Computed values

We ran vdW-DF2 on Pt₂B (P6₃/mmc, No. 194) and found that its average volume per atom is 14.3 Å^3/atom.
When B20 PtAl (P213) is calculated with HSEsol, the average volume per atom is 14.2 Å^3/atom.
We ran revTPSS on C15 Co₂Nb and found that its average volume per atom is 12.3 Å^3/atom. Experiment gives it a volume of 12.95 Å³/atom (diffraction).
When zinc-blende HgSe (F-43m) is calculated with PBE0, the average volume per atom is 29.4 Å^3/atom. Experiment gives it a volume of 27.98 Å³/atom (diffraction).
When K2AgIn3Se6 (C2/c) is calculated with rVV10, the average volume per atom is 31.2 Å^3/atom. When it is measured, the volume is 29.69 Å³/atom (293 K, diffraction).
When MgTe₂O₅ (Pbcn, No. 60) is calculated with B3LYP, the average volume per atom is 15.2 Å^3/atom. Experimentally, it has a volume of 14.44 Å³/atom (295 K, diffraction).
When CsLiSO₄ (cesium lithium sulfate) (Pnma, No. 62) is calculated with HSE, the average volume per atom is 16.6 Å^3/atom. In the lab, CsLiSO4 (Pnma) shows a volume of 16.25 Å³/atom (diffraction).
We ran BEEF-vdW on La2O2Te (I4/mmm) and found that its average volume per atom is 22.9 Å^3/atom. Experimentally, it has a volume of 22.13 Å³/atom (diffraction).
We ran BEEF-vdW on CoF₂ (cobalt(II) fluoride) (P4₂/mnm, No. 136) and found that its average volume per atom is 12.4 Å^3/atom. In experiments on CoF2 (P42/mnm), the volume is 11.68 Å³/atom (diffraction).
When CdCs₂Ge₃Se₈ (P2₁2₁2₁, No. 19) is calculated with optB88-vdW, the average volume per atom is 31.5 Å^3/atom. As measured, it has a volume of 31.10 Å³/atom (293 K, diffraction).
When Heusler Mn2VGa (Fm-3m) is calculated with r²SCAN+D4, the average volume per atom is 13.7 Å^3/atom. In the lab, it shows a volume of 14.15 Å³/atom (diffraction).
We ran PET-OMATPES (a learned potential that was trained on r²SCAN), at its own relaxed structure and not DFT's on rutile zinc fluoride (P4₂/mnm, No. 136) and found that its average volume per atom is 11.6 Å^3/atom. As measured, it has a volume of 11.56 Å³/atom (diffraction).
When K4Nb6O17 (Pna21) is calculated with BLYP, the average volume per atom is 16.6 Å^3/atom. Experimentally, K4Nb6O17 (Pna21) has a volume of 15.55 Å³/atom (diffraction).
We ran MS2 on calcite calcium carbonate and found that its average volume per atom is 12.3 Å^3/atom. In the lab, CaCO3 (R-3c) shows a volume of 12.25 Å³/atom (297 K, diffraction).
When LiAlO2 (P41212) is calculated with MS2, the average volume per atom is 10.3 Å^3/atom. Experimentally, it has a volume of 10.43 Å³/atom (345 K, diffraction).
We ran vdW-DF3-opt2 on NiB (Cmcm) and found that its average volume per atom is 8.0 Å^3/atom. Experiment gives it a volume of 8.02 Å³/atom (diffraction).
When beta-NaFeO2-type zinc germanium nitride is calculated with HSEsol, the average volume per atom is 11.1 Å^3/atom. Experimentally, it has a volume of 11.40 Å³/atom (diffraction).
We ran r²SCAN+D3 on cubic zinc sulfide and found that its average volume per atom is 19.3 Å^3/atom. As measured, it has a volume of 19.09 Å³/atom (diffraction).
When hexagonal cadmium selenide is calculated with vdW-DF3-opt2, the average volume per atom is 28.8 Å^3/atom. Measurements on it find a volume of 28.05 Å³/atom (diffraction).
When AsI₃ (arsenic triiodide) (R3̄, No. 148) is calculated with OFR2 (remark: it relaxed far from the starting structure), the average volume per atom is 36.9 Å^3/atom. As measured, AsI3 (R-3) has a volume of 40.19 Å³/atom (diffraction).
When orthorhombic barium iodide is calculated with B3LYP, the average volume per atom is 47.5 Å^3/atom. In experiments on it, the volume is 42.18 Å³/atom (diffraction).
When BaH2 (Pnma) is calculated with r²SCAN+rVV10, the average volume per atom is 18.1 Å^3/atom. As measured, it has a volume of 18.54 Å³/atom (diffraction).
When Al₃Pd₂Sm (P6/mmm, No. 191) is calculated with HSE06+D3, the average volume per atom is 17.0 Å^3/atom. When Al3Pd2Sm (P6/mmm) is measured, the volume is 17.76 Å³/atom (diffraction).
When rutile nickel fluoride (P4₂/mnm, No. 136) is calculated with r²SCAN+rVV10, the average volume per atom is 10.9 Å^3/atom. When it is measured, the volume is 11.11 Å³/atom (diffraction).